First-principles data

CaCu5-type SrCu5 (space group P6/mmm) was studied in r²SCAN, where its lattice constant a equals 5.2156 angstrom and its lattice parameter c equals 3.9839 angstrom. In the lab, it shows a = 5.261, c = 4.058 Å (diffraction). Within PBEsol, aluminum-doped zinc blende Ga$_{0.75}$Sc$_{0.25}$N, 8.33 at.% on the cation sublattice (stress-free, one quasi-random Ga32Sc12Al4N48 cell) is found to have an a of 4.575 angstrom.